With MACE-MPA-0 (machine-learned potential), we obtain for ZnCdMgS3 (space group P3m1) a lowest zone-centre optic mode frequency (negative when imaginary) of 58.85 cm-1.
Calculations on ordered GaP0.5As0.5 (space group R3m) (same cell size and shape as In2PAs) with GFN1-xTB (tight binding) yield a lowest zone-centre optic mode frequency (negative when imaginary) of 65.95 cm-1.
Calculations on tetragonal GeO2 with DFT-PBEsol yield a lowest zone-centre optic mode frequency (negative when imaginary) of 151.2 cm-1, a one-third of the trace of the high-frequency dielectric tensor of 4.404 and a n_∞ (orientational average) of 2.099. Measurements on it find an electronic permittivity of 4.1 (in the basal plane) and a refractive index of 2.05 (tetragonal, rutile).
Calculations on ordered ScIn0.5Ga0.5O3 (space group P-3m1) with DFT-r2SCAN yield a lowest zone-centre optic mode frequency (negative when imaginary) of 83.39 cm-1.
Calculations on Cd3Pb2S4Se (space group Imm2) with PET-OMat-S (machine-learned potential) yield a lowest zone-centre optic mode frequency (negative when imaginary) of -31.50 cm-1.
Calculations on LiSbS2 (space group P-3m1) with DFT-PBE yield a lowest zone-centre optic mode frequency (negative when imaginary) of 64.12 cm-1.
Calculations on HfWO4 (space group Cmmm) with PET-OMat-S (machine-learned potential) (remark: doubtful: it relaxed to a cell whose proportions differ from the given one's by over 8%) yield a lowest zone-centre optic mode frequency (negative when imaginary) of -365.4 cm-1.
With rev-vdW-DF2, we obtain for a sheet of WMoS4 a lowest zone-centre optic mode frequency (negative when imaginary) of 143.9 cm-1.
With MACE-MPA-0 (machine-learned potential), we obtain for W2Hf4BN (space group P-3m1) a lowest zone-centre optic mode frequency (negative when imaginary) of 26.24 cm-1.
With DFT-PBEsol, we obtain for SiO2 (space group Pna21) a lowest zone-centre optic mode frequency (negative when imaginary) of 92.50 cm-1, a one-third of the trace of the high-frequency dielectric tensor of 2.230 and a n_∞ (orientational average) of 1.493. Measurements on SiO2 (amorphous) find an electronic permittivity of 2.25. Measurements on SiO2 (tridymite) find a refractive index of 1.47 (average).
Calculations on ordered Sn0.5Ge0.5Si2N4 (space group Pm) with GFN1-xTB (tight binding) yield a lowest zone-centre optic mode frequency (negative when imaginary) of 90.62 cm-1.
With DFT-PBEsol, we obtain for GaAl2As3 (space group P3m1) (-1.2% biaxial strain in the (0001) plane) a lowest zone-centre optic mode frequency (negative when imaginary) of 56.98 cm-1.
With GFN1-xTB (tight binding), we obtain for MoZrS4 (space group P-6m2) (remark: doubtful: it relaxed to a cell whose proportions differ from the given one's by over 8%) a lowest zone-centre optic mode frequency (negative when imaginary) of 25.39 cm-1.
Calculations on Ta4MoC5 (space group R-3m) with PET-OMat-S (machine-learned potential) yield a lowest zone-centre optic mode frequency (negative when imaginary) of 70.12 cm-1.
Calculations on C16 RhZr2 ((001)-plane biaxial strain: -2.25%) with PET-OMat-S (machine-learned potential) yield a lowest zone-centre optic mode frequency (negative when imaginary) of 77.35 cm-1.
Calculations on ordered Hf0.5Ti0.5FeH (space group Amm2) with MACE-MPA-0 (machine-learned potential) yield a lowest zone-centre optic mode frequency (negative when imaginary) of 97.58 cm-1.